Calculated properties

formula & space group & system & theory & remark & result & experiment \\
\hline
rhombohedral Ge1 Si3 Te4 & R3m, No. 160 & - & r2SCAN+rVV10 & - & magnetic moment 0.00 μB/atom & - \\
Cd5Te4S & P3m1 & (11-20) surface & r2SCAN+rVV10 & - & surface energy σ 0.32 J m-2 & - \\
orthorhombic Cu1 In2 Sm1 & Cmcm, No. 63 & (0 2 1) surface & r²SCAN & - & E$_{vac}$ − E$_{F}$ 3.50 eV & - \\
rhombohedral lanthanum borate & R$\bar{3}$c, No. 167 & - & G₀W₀@r2SCAN (with r2SCAN's spin-orbit coupling added) & - & theoretical min. direct gap (G0W0, incl. SOC) 7.10 eV; theoretical energy difference between the lowest direct and fundamental quasiparticle gaps (G₀W₀ including spin–orbit coupling) 0.00 eV & - \\
monoclinic In1 S6 Sc3 & C2/c, No. 15 & - & r2SCAN+rVV10 & - & B$_{0}$ 59 GPa & - \\
2H-tin disulfide & P$\bar{3}$m1, No. 164 & - & PBEsol, with HSE06's band energies & - & p-type weighted mobility μ$_{p}$(m$_{d}$*/m$_{0}$)^(3/2) 110 cm²/(V s); basal-plane hole mobility (tetragonal, trigonal or hexagonal crystal) 5 cm²/(V s) & - \\
orthorhombic Ir1 Zr1 & Cmcm, No. 63 & (0 1 0) surface & r²SCAN & - & E$_{vac}$ − E$_{F}$ 3.84 eV & - \\
Nb2OsB2 & P4/mnc & - & r²SCAN & - & B$_{0}$ 300 GPa & - \\
orthorhombic Ca1 Nb2 O4 & Pbcm, No. 57 & - & r²SCAN & - & ε$_{∞}$ (r2SCAN) 7.87 & - \\
orthorhombic Co1 Er1 Ge2 & Cmcm, No. 63 & - & r²SCAN & 4f moments left out & magnetic moment 0.00 μB/atom & - \\
rhombohedral Al1 As1 S1 Zn1 & R3m, No. 160 & - & r²SCAN & - & mass per unit volume 3.89 g/cm³; E$_{hull}$ (compound itself excluded from the hull) 3 meV/atom; cohesive energy per atom 3.52 eV atom⁻¹ & - \\
orthorhombic Hf4 N2 Zn1 & Cmcm, No. 63 & - & r²SCAN & - & B$_{0}$ 192 GPa & - \\
orthorhombic Ba1 Cu2 Ge1 & Pmmn, No. 59 & - & r²SCAN & - & mass per unit volume 6.42 g/cm³; E$_{hull}$ (compound itself excluded from the hull) 60 meV/atom; cohesive energy per atom 3.73 eV atom⁻¹; DOS(E$_{F}$) 0.25 per eV per atom & - \\
orthorhombic Er1 I1 Se1 & Pmmn, No. 59 & - & r2SCAN+rVV10 & - & rigidity modulus 17 GPa; Young's modulus (Y) 40 GPa & - \\
monoclinic Ba2 O5 Te1 & C2/c, No. 15 & (0 0 1) surface & r2SCAN+rVV10 & - & surface energy σ 0.88 J m-2 & - \\
triclinic O1 Se3 Te1 & P1, No. 1 & (0 1 $\bar{2}$) surface & r2SCAN+rVV10 & may be polar & surface energy σ 0.37 J m-2 & - \\
tetragonal Cl1 Cr1 O3 Sr2 & P4/nmm, No. 129 & - & r2SCAN+U & - & largest site-resolved magnetic moment 2.28 μ_B; magnetization 0.00 T; energy advantage of parallel spin alignment over the best alternative arrangement -8 meV per magnetic atom & - \\
MgHgTe2 & I-42d & temperature: 300 & r2SCAN+rVV10 & - & κ$_{ph}$ ∥ c (300 K, BTE, r2SCAN) 0.68 W m-1 K-1 & - \\
monoclinic Mo3 Si4 Y2 & P2$_{1}$/c, No. 14 & (1 0 0) surface & r²SCAN & - & surface energy σ 1.62 J m-2 & - \\
full-Heusler Co$_{2}$MnSn & - & - & r²SCAN & - & B$_{0}$ 173 GPa & - \\
K2NiF4-type Ba$_{2}$ZrO$_{4}$ & - & - & AMSET without the carriers' screening of phonons (r2SCAN's bands fitted to HSE06's, with spin-orbit coupling) & - & POP share of the total electron scattering rate at 900 K (pure crystal) 97 %; ratio of the maximum n-type power factor along the best axis to the worst-axis power factor at the same carrier concentration (AMSET, 900 K) 7.3; AMSET power factor at 900 K and optimal electron doping along the most favourable axis 5.0 μW/(cm K²); electrical conductivity σ calculated with AMSET for 10¹⁹ cm⁻³ electron doping at 900 K 6 S/cm; AMSET carrier mobility at an n-type doping level of 10¹⁹ cm⁻³ and T = 900 K 4 cm²/(V s) & - \\
orthorhombic Br3 Cs1 Zn1 & Pnma, No. 62 & - & r2SCAN+rVV10 & - & mass per unit volume 4.37 g/cm³; E$_{hull}$ (compound itself excluded from the hull) -7 meV/atom; cohesive energy per atom 2.85 eV atom⁻¹ & - \\
cubic zinc aluminum selenide & Fd$\bar{3}$m, No. 227 & - & HSE & - & theoretical minimum direct band gap 2.58 eV; theoretical band gap with SOC 2.39 eV & ZnAl2Se4 (I-4): band gap = 3.52 eV (13 K, optical energy gap) \\
monoclinic potassium ditungstate & P2$_{1}$/c, No. 14 & - & r²SCAN & - & B$_{0}$ 60 GPa & - \\
BaGdO2 & R-3m & - & r²SCAN & - & rigidity modulus 64 GPa; Young's modulus (Y) 159 GPa & - \\
hexagonal Ca1 H1 I1 O1 & P6$_{3}$mc, No. 186 & - & HSE06+D3 & - & atomic volume 18.9 Å^3/atom & - \\
tetragonal cuprous aluminum tetrachloride & P$\bar{4}$2c, No. 112 & - & r2SCAN+rVV10 & - & maximum acousto-optical figure of merit n⁶p²/(ρv³) for longitudinal sound waves 25.40 10⁻¹⁵ s³/kg; Brillouin figure (n⁷p²/ρv)_max 416 10⁻⁹ m² s/kg; pressure derivative of the average refractive index (dn/dP) 35.61 10⁻³ per GPa; maximum stress-optic coefficient 23.87 per TPa & - \\
chalcopyrite copper gallium telluride & - & - & DD-RSH-CAM with spin-orbit coupling & - & theoretical DD-RSH-CAM direct–fundamental gap difference E$_{g}$,dir − E$_{g}$ 0.00 eV & - \\
rhombohedral Ba4 O3 & R$\bar{3}$m, No. 166 & - & r²SCAN & - & lowest principal resistivity ρ$_{min}$ at 300 K (phonon scattering only) 63.87 μΩ cm & - \\
tetragonal Al1 Br1 Ca2 O3 & P4/nmm, No. 129 & - & r²SCAN & - & formation enthalpy -3.09 eV atom⁻¹ & - \\
Mn7F16 & C2/m & - & r²SCAN & the magnetic order is undecided & largest site-resolved magnetic moment 4.17 μ_B; magnetization 0.89 T; energy advantage of parallel spin alignment over the best alternative arrangement -7 meV per magnetic atom & - \\
tetragonal rubidium pentafluoroaluminate & P4/mmm, No. 123 & - & r²SCAN & - & splitting between the lowest and next conduction bands at the conduction band minimum 2.65 eV; smallest energy separation to the next band among states near the valence band maximum 0.21 eV; smallest principal effective mass of holes 24.55 m₀; highest hole effective mass in any crystal direction 28.71 m₀; magnitude of the exchange splitting of the valence band edge 0.00 eV; separation ΔE between the top valence band and the next lower band at the hole band edge 0.25 eV & - \\